Calculated properties

TiZrW2Si2 in I4mm by r2SCAN meta-GGA -> V/N 17 Å³ per atom
Heusler Co2MnGa in Fm-3m, +1% biaxial strain in the (111) plane by HSE06 hybrid DFT (remark: doubtful; without LO-TO splitting) -> maximum zone-center phonon frequency (no LO-TO splitting) 253 cm-1 [experiment: Co2MnGa (Fm-3m): highest zone-centre phonon = 260 cm⁻¹ (film, room-temperature infrared reflectance and transmittance)]
ordered Mg₀.₂₅Cd₀.₇₅Se₀.₂₅Te₀.₇₅ in P3m1, No. 156, ε_[11-20] = +1.5%, uniaxial by PET-MAD-S 1.6 (machine-learned potential) -> strain energy per atom 0.743 meV per atom, uniaxial stress (tension positive) 0.501 GPa
Y₂CuZnAs₂O₂ in P-4m2, No. 115, ε_biax = +2.4% in the (110) plane by r2SCAN meta-GGA -> ε_zz (z normal to the (110) plane) -1.499 %
TiW₂Sb in P4₂/mmc, No. 131 by DFT (PBEsol) -> frequency of the lowest Γ-point optical mode (negative values denote imaginary frequencies) 92.53 cm-1, phonon-limited basal-plane resistivity at 300 K 25.07 uOhm cm, phonon resistivity ρ_ph parallel to c at T = 300 K 42.56 uOhm cm, dimensionless electron–phonon coupling λ_el-ph 0.492, electronic mean free path ℓ at 300 K 4.623 nm
LiGaC in F-43m by PET-OMat-S (machine-learned potential) -> V/N 10 Å³ per atom
Lu₂OSeF₂ in R-3m, No. 166, ε_biax = -2% in the (11-20) plane by SevenNet-l3i5 (machine-learned potential) -> V/N 15 Å³ per atom
HfNiZn₂ in F-43m, No. 216 by DFT-LDA -> c44 72.48 GPa, isotropic Poisson ratio (VRH) 0.375, aggregate compressional wave velocity V_P 4.409 km/s, transverse wave speed c_T in a polycrystalline solid 1.972 km/s, elastic Debye temperature θ_D 276.7 K